Computed values

Calculations on Mn3Rh (C2221) with r2SCAN yield a heat of formation of -0.2 eV atom⁻¹. With r2SCAN, we obtain for Ba2CuReO6 (Imm2) (no spin) a heat of formation of -2.3 eV atom⁻¹. With r2SCANh, we obtain for TlSr2TaO6 (I4/m) a heat of formation of -2.7 eV atom⁻¹. With r2SCAN+U+rVV10, we obtain for LiAgMnBr4 (P2/m) a heat of formation of -1.1 eV atom⁻¹. With PBE, we obtain for DyNiSb (F-43m) a heat of formation of -0.9 eV atom⁻¹. With r2SCANh, we obtain for Mg2SnP2Te (P3) a heat of formation of -0.6 eV atom⁻¹. Calculations on LiLuW2O8 (P2/c) with r2SCANh yield a heat of formation of -2.7 eV atom⁻¹. With r2SCAN+U+rVV10, we obtain for NiMn12Cl21F5 (P1) a heat of formation of -1.8 eV atom⁻¹. With r2SCAN, we obtain for Na6O2Se (Fm-3m) a heat of formation of -1.2 eV atom⁻¹. Calculations on LiMnO2 (Cm) with r2SCAN+U+rVV10 yield a heat of formation of -2.1 eV atom⁻¹. Experiment gives LiMnO2 (Pmmn) a formation enthalpy of -839.4 kJ/mol (powder, 300 K). Calculations on Li2V2O5(SO4) (P-3) (no spin) with r2SCAN+U yield a heat of formation of -2.1 eV atom⁻¹. Calculations on Ni3Te (I4/mmm) with r2SCAN+rVV10 yield a heat of formation of 0.0 eV atom⁻¹.